Calculated properties

1. MgHfPd2 (space group P4/mmm): DFT (r2SCAN) cell volume per atom 17 Å^3/atom
2. Sc2HfTe4 (space group Cmmm): DFT (PBEsol) cell volume per atom 27 Å^3/atom
3. TiCoPtGa (space group No. 119), at 8 GPa: hybrid DFT (HSE06) min. optical phonon freq. at Γ (imag. as negative) 154.3 1/cm
4. fluorite-type NiSi2, +1.2% biaxial strain in the (111) plane: r²SCAN+rVV10 DOS within ~0.2 eV of E_F 0.277 states/eV per atom, mean Fermi speed 6.559 10⁵ m/s, intraband plasma frequency ω_p (isotropic average) 5.391 eV, ω_p (basal plane) 5.424 eV, Drude plasma frequency for light polarized along c 5.327 eV, product of resistivity and electron mean free path, averaged over directions 13.81 10⁻¹⁶ Ω m²; vs expt.: unstrained NiSi2 (Fm-3m): plasma energy 4.6 eV (Drude fit to optical constants); unstrained NiSi2 (Fm-3m): plasma energy 4.6 eV
5. TiGeTe (space group No. 129): hybrid DFT (HSE06) (remark: without LO-TO splitting) highest phonon wavenumber at q = 0 (without LO–TO splitting) 296 1/cm
6. V2MoCr (space group Fm-3m), +1.5% uniaxial strain along [110]: hybrid DFT (HSE06) DOS within ~0.2 eV of E_F 0.642 states/eV per atom, mean Fermi speed 6.342 10⁵ m/s
7. Te (space group P3121), -1% uniaxial strain along [0001]: GW (G0W0@r²SCAN) computed smallest direct gap 1.222 eV; vs expt.: unstrained Te (hexagonal, P3121): band gap 0.33 eV
8. Hf2ZrS2Te2Se2 (space group C2/m): rMS-RPBEl DOS within ~0.4 eV of E_F 0.167 states/eV per atom
9. Rb2HfI6 (space group No. 148): HSE06+D3 cell volume per atom 44 Å^3/atom
10. In3Ga2AsBi4 (space group Imm2): PET-MAD-S 1.6 (machine-learned potential) cell volume per atom 34 Å^3/atom
11. LuZrGe (space group No. 129): hybrid DFT (HSE06) formation energy from the elements -0.8 eV per atom
12. wadsleyite (Mg2SiO4) (space group Imma): DFT (r2SCAN) min. optical phonon freq. at Γ (imag. as negative) 190.9 1/cm
13. Ta2O5 (space group No. 65): DFT (r2SCAN) unit-cell parameter a 3.838 Å, length of lattice vector b 13.03 Å, cell length c 3.858 Å, theoretical density 7.604 g/cc, avg. NN distance r_NN 1.933 Å; vs expt.: Ta2O5 (rhombic): density 8.2 g/cm³
14. AuSnBi (space group No. 216): DFT-LDA cell volume per atom 26 Å^3/atom
15. BaLaNO (space group No. 160), +1% biaxial strain in the (10-10) plane: AM05 energy relative to the unstrained structure 1.594 meV/atom, mean biaxial stress (tension positive) 1.351 GPa
16. MgZr3 (space group I4/mmm): r²SCAN+rVV10 DOS within ~0.2 eV of E_F 0.779 states/eV per atom, mean Fermi speed 2.484 10⁵ m/s
17. WMoPt2 (space group No. 47), on the lattice of WMoRh2: hybrid DFT (HSE06) DOS within ~0.2 eV of E_F 0.694 states/eV per atom
18. TiAgCu4 (space group No. 216): PET-MAD-S 1.6 (machine-learned potential) (remark: without LO-TO splitting) highest phonon wavenumber at q = 0 (without LO–TO splitting) 361 1/cm
19. MgIrZn2 (space group P4/mmm): LDA+SOC computed band gap 0.0 eV
20. beta-V2O5: HSEsol computed band gap 2.8 eV; vs expt.: V2O5 (orthorhombic Pmmn): optical gap 2.11 eV (powder, 300 K, UV-vis diffuse reflectance)
21. V3InO6 (space group R3): DFT (PBEsol) (remark: without LO-TO splitting) highest phonon wavenumber at q = 0 (without LO–TO splitting) 546 1/cm
22. WAs2 (space group No. 12): DFT (PBEsol) (remark: without LO-TO splitting) highest phonon wavenumber at q = 0 (without LO–TO splitting) 296 1/cm
23. ZrNb2Mo3 (space group No. 123): DFT (r2SCAN) DOS within ~0.2 eV of E_F 1.007 states/eV per atom, intraband plasma frequency ω_p (isotropic average) 7.042 eV, ω_p (basal plane) 7.508 eV, Drude plasma frequency for light polarized along c 6.003 eV, product of resistivity and electron mean free path, averaged over directions 6.542 10⁻¹⁶ Ω m², ρ_0λ within the basal plane 5.761 10⁻¹⁶ Ω m²
24. TaZrMoS6 (space group No. 156): r²SCAN+D3(BJ) second-order elastic constant C33 48.02 GPa, second-order elastic constant C44 10.73 GPa, ν_VRH 0.264
25. Mg2Cu3S4Te (space group No. 160), +3% uniaxial strain along [0001]: DFT-LDA DOS within ~0.2 eV of E_F 0.579 states/eV per atom, energy relative to the unstrained structure 4.766 meV/atom, σ (uniaxial, tension positive) 2.635 GPa
26. Mg4ZnCdS6 (space group No. 12), at 5 GPa: DFT (PBEsol) cell volume per atom 17 Å^3/atom
27. Pb5Si3 (space group Cm): hybrid DFT (HSE06) (remark: without LO-TO splitting) highest phonon wavenumber at q = 0 (without LO–TO splitting) 302 1/cm
28. Ca2CuB (space group R3m): HISS+SOC (remark: doubtful) mean Fermi speed 4.479 10⁵ m/s
29. TiNi2Al3 (space group No. 123): DFT (r2SCAN) unit-cell parameter a 2.854 Å, cell length c 9.683 Å, theoretical density 5.182 g/cc, avg. NN distance r_NN 2.533 Å, average distance between Ni and its 8 nearest neighbours 2.477 Å
30. Rb4H3Cl (space group No. 221): PET-OMAD-S (machine-learned potential) polycrystalline shear wave velocity 1.825 km s⁻¹, Debye characteristic temperature from elastic data 192.8 K
31. Zr3Ti3CuSe2 (space group P-62m): DFT (r2SCAN) theoretical density 6.724 g/cc, avg. NN distance r_NN 2.655 Å, unit-cell parameter a 7.039 Å, cell length c 3.677 Å, mean Cu-site bond distance (CN = 6) 2.504 Å
32. ZrNbZn (space group No. 107): r²SCAN+SOC (remark: doubtful) DOS within ~0.2 eV of E_F 0.962 states/eV per atom, mean Fermi speed 2.976 10⁵ m/s